DFT results

formula & space group & case & method & result & measured \\
\hline
AlGaB$_2$P$_4$ & Pmm2, no. 25 & - & DFT (PBEsol) & density 3.168 g/cm^3; average nearest-neighbour interatomic distance 2.146 angstrom; unit-cell parameter a 3.300 angstrom; unit cell dimension b 4.661 angstrom; c 8.255 angstrom; avg. 1NN shell distance (P site) 2.262 angstrom & - \\
CoAl & P63/mmc & - & WC & computed energy band gap 0.00 eV & CoAl (Pm-3m): band gap 0 eV (metallic, no gap) \\
Nb$_3$HfN$_4$ & Imm2, no. 44 & (100) biaxial strain, ε = +3% & DFT (r2SCAN) & volume 11.3 Å³/atom & - \\
SnHf$_2$GeO$_8$ & Immm, no. 71 & uniaxial strain ∥ [100]: +2.4% & SevenNet-l3i5+D3(BJ) (machine-learned potential) & volume 11.9 Å³/atom & - \\
Ga2PAs & Pm & +2.4% biaxial strain in the (010) plane & DFT (PBE) & computed direct gap E$_g$,dir 0.240 eV & GaP0.5As0.5 (alloy, F-43m): smallest direct gap 2.04 eV (polycrystal, 1e+17 carriers per cm³, 300 K, electroreflectance) \\
MgGeSb$_2$ & Pna2$_1$, no. 33 & (001) biaxial strain, ε = -1% & r2SCANh & computed energy band gap 0.98 eV & - \\
ZrCaO$_2$Se & P4/mmm, no. 123 & - & DFT (PBE) & frequency of the lowest Γ-point optical mode (negative values denote imaginary frequencies) -188.0 cm-1 & - \\
Co$_{12}$W$_2$TaTi & Amm2, no. 38 & (001) biaxial strain, ε = +0.75% & EAM (force field) & volume 12.5 Å³/atom & - \\
Hf3TiO8 & Amm2 & - & DFT (PBE) & computed direct gap E$_g$,dir 2.838 eV & - \\
SiGe & P-6m2 & -1.5% biaxial strain in the (10-10) plane & hybrid DFT (HSE06) & computed energy band gap 0.83 eV & Si0.5Ge0.5 (alloy, amorphous): optical gap 1.43 eV (film, hydrogenated a-Si,Ge:H, about 50 at.% Ge, magnetron sputtered, Tauc plot) \\
Bi$_3$AlSc$_2$ & P$\bar{6}$m2, no. 187 & lattice fixed to that of Sc$_2$AlSb$_3$ & PW91 & near-Fermi-level density of states (DOS, window half-width ≈ 0.2 eV) 0.313 states/eV per atom & - \\
titanium dichloride & Fm$\bar{3}$m, no. 225 & - & DFT (PBEsol) & ΔE$_f$ -1.25 eV atom⁻¹ & TiCl2 (P-3m1): formation enthalpy -513.8 kJ/mol (298 K) \\
PtNi & R$\bar{3}$m, no. 166 & - & MACE-MPA-0 (machine-learned potential) & ΔE$_f$ -0.05 eV atom⁻¹ & PtNi (P4/mmm): formation enthalpy -19 kJ/mol (298 K, calorimetry) \\
indium arsenate & P3$_1$21, no. 152 & (0001) biaxial strain, ε = +1.6% & DFT (PBEsol) & computed direct gap E$_g$,dir 2.484 eV & - \\
HgPbSeTe & R3m, no. 160 & - & DFT (PBEsol) & frequency of the lowest Γ-point optical mode (negative values denote imaginary frequencies) 53.06 cm-1 & - \\
NiAs-type titanium arsenide & P6$_3$/mmc, no. 194 & - & DFT (PBE) & volume 17.8 Å³/atom & - \\